Simulation summary

formula	space group	case	theory	remark	net spin moment [μB/atom]	experimental value
rock-salt nickelous oxide	-	-	DFT (LDA)	not the ground state	0.00	-
orthorhombic MgFeF4 (magnesium iron fluoride)	Cmmm	-2.25% [001] uniaxial strain, lateral dimensions fixed	rSCAN	-	0.67	-
tetragonal RbScCuN2 (rubidium scandium copper nitride)	P-4m2	-	DFT (PBE)	-	0.13	-
monoclinic Cs6Cr2O5 (cesium chromium oxide)	Cm	[100] axis strained uniaxially by +0.5%	DFT (PBE)	-	0.31	-
orthorhombic Mn-Pd compound MnPd2	Pnma	[001] axis strained uniaxially by +1%	DFT (PBE)	-	0.00	-
alpha-bismuth iron oxide	-	(0001)-plane biaxial strain: -1.5%	PBE+U	-	0.00	BiFeO3 (perovskite): saturation moment per atom 0.01 μB (in a saturating field, 5 K, weak ferromagnetism of canted antiferromagnet, epitaxial film, SQUID magnetometry)
tetragonal elemental iron	I4/mmm	(001) in-plane biaxial strain of -1.5%, no out-of-plane cell relaxation	DFT (PBE)	-	0.00	Fe (bct, I4/mmm): saturation moment per atom 2.2 μB (40 K, 0.8 nm film on MgO(001), Au capped, polarised neutron reflection)
trigonal HfZrVTe6 (hafnium zirconium vanadium telluride)	P3m1	[1-100] axis strained uniaxially by +1.5%	DFT (PBE)	-	0.14	-
orthorhombic PVO4	Cmmm	(001)-plane biaxial strain: +2.4%	DFT (r2SCAN)	-	0.00	-
V3CrO8	Cmmm	+0.5% biaxial strain in the (001) plane	DFT (PBEsol)	-	0.41	-
monoclinic Ni-Cu compound Ni3Cu4	C2/m	-	DFT (PBEsol)	-	0.03	-
tetragonal Ru-Fe-Ni compound RuFe2Ni	P4/mmm	at a pressure of 20 GPa	DFT (LDA)	-	1.08	-
cubic Co-Fe-Al compound Co2FeAl	Fm-3m	-	DFT (PBEsol)	-	1.24	saturation moment per atom 1.317 μB
monoclinic Mn-Fe-Co compound MnFe4Co3	Pm	[001] axis strained uniaxially by -0.5%	DFT (LDA)	-	2.05	-
orthorhombic Fe-Pt-Pd-Ni compound FePtPdNi	Cmmm	(001)-plane biaxial strain: +1.5%	LAK	-	1.16	-
T′-phase neodymium copper oxide	-	+5.4% shear deformation between [100] and [001]	DFT (PBE)	-	0.81	-
trigonal Rh-Co compound Rh3Co7	P3m1	(0001)-plane biaxial strain: +1%	DFT (LDA)	-	1.20	-
Co4CrSiO8	C2	-	PBE+U	-	0.14	-
tetragonal SrCoSO2	P4/mmm	-	DFT (PBE)	-	0.54	-
NaCrMoS4	P2/m	-	DFT (PBE)	doubtful	0.22	-
MoCo2	Fd-3m	on the lattice of TiCo2	DFT (PBEsol)	-	0.42	-
antiperovskite Mn3GaC	Pm-3m	on the lattice of Mn3AlC	DFT (r2SCAN)	-	1.59	unstrained Mn3GaC (cubic perovskite, Pm-3m): saturation moment per atom 0.852 μB (ferromagnetic cubic phase)
tetragonal Fe-Pt-Cu compound Fe6PtCu	P4/mmm	with the lattice vectors of Fe6PtAu	DFT (r2SCAN)	-	2.21	-
tetragonal SrFe2ZrO6 (strontium iron zirconium oxide)	P4/mmm	at a pressure of 8 GPa	DFT (PBEsol)	-	0.33	-
Sr3RhCrO6	R-3c	-	DFT (r2SCAN)	-	0.00	-
monoclinic Hf2TiVO8 (hafnium titanium vanadium oxide)	C2/m	(001)-plane biaxial strain: -0.8%	DFT (PBEsol)	-	0.08	-
tetragonal ZnV2O4 (zinc vanadium oxide)	I41/amd	-	DFT (LDA)	-	0.00	-
orthorhombic FeNiSSe	Pmm2	-	rev-vdW-DF2	-	0.00	-
cubic Pt-Mn compound PtMn3	Pm-3m	-	LAK	not the ground state	3.11	-
orthorhombic EuYGaSi3 (europium yttrium gallium silicide)	Pnma	-	PBE+U	-	1.17	-
tetragonal Mn-Fe-Co-Pd compound MnFeCoPd	P4mm	-	LDA (VWN)	-	1.63	-
tetragonal erbium orthoniobate	I-4m2	-	DFT (r2SCAN)	-	0.50	-